anisotropic Eliashberg theory in PBEsol run on Th3Be2Si3H (space group P-62m) finished: anisotropic Eliashberg Tc = 0.0 K
anisotropic Eliashberg theory in PBEsol run on tetragonal AuGaLa (space group I41md) finished: anisotropic Eliashberg Tc = 7.2 K
anisotropic Eliashberg theory in PBEsol run on Ta2NbGaB4 (space group P3m1) finished: anisotropic Eliashberg Tc = 0.5 K
anisotropic Eliashberg theory in PBEsol run on rhombohedral InPbTe2 (space group R-3m) finished: anisotropic Eliashberg Tc = 3.3 K
anisotropic Eliashberg theory in PBEsol run on Y4SiSb2Br (space group I4/mmm) finished: anisotropic Eliashberg Tc = 0.0 K
anisotropic Eliashberg theory in PBEsol run on LaIrAsO (space group P4/nmm) finished: anisotropic Eliashberg Tc = 0.7 K
anisotropic Eliashberg theory in PBEsol run on LiRu2B2 (space group P4/mbm) finished: anisotropic Eliashberg Tc = 2.4 K
anisotropic Eliashberg theory in PBEsol run on tetragonal Ge2Pd2Sr (space group I4/mmm) finished: anisotropic Eliashberg Tc = 2.8 K; vs observed: superconducting temperature = 3.04 K
anisotropic Eliashberg theory in PBEsol run on cubic CPbSc3 (space group Pm-3m) finished: anisotropic Eliashberg Tc = 0.0 K
anisotropic Eliashberg theory in PBEsol run on hexagonal AlZn2 (space group P63/mmc) finished: anisotropic Eliashberg Tc = 0.3 K
anisotropic Eliashberg theory in PBEsol run on Rh3InSnSe2 (space group R-3m) finished: anisotropic Eliashberg Tc = 0.0 K
anisotropic Eliashberg theory in PBEsol run on hexagonal BeMgP3Rh6 (space group P-6m2) finished: anisotropic Eliashberg Tc = 0.1 K